Computed values

Mo5Ta3 in #99; LAK (remark: doubtful: it includes the strain energy of another functional's geometry); formation enthalpy -0.11 eV/atom
Pb2Zn3Se3Te2 in R3m; HSE06; formation enthalpy -0.53 eV/atom
RuAl in I41/amd; PET-OMat-S (machine-learned potential); formation enthalpy -0.34 eV/atom; vs measured: RuAl (Pm-3m): formation enthalpy -109 kJ/mol (calorimetry)
CdPb2SSe2 in #107; HSE06; formation enthalpy -0.58 eV/atom